Within r²SCAN, Sr2ScO3Cl [P4/nmm] is found to have an a-axis length of 4.080 Å, a c of 14.12 Å, a mass per unit volume of 4.290 g/cm^3, an average distance from each atom to its closest neighbor of 2.289 Å, a shortest Cl–neighbor distance in the first coordination shell of 2.980 Å and a first-shell Cl bond distance (max.) of 3.583 Å. When Sr2ScO3Cl (P4/nmm) is measured, a = 4.081, c = 14.111 Å (single crystal, X-ray diffraction).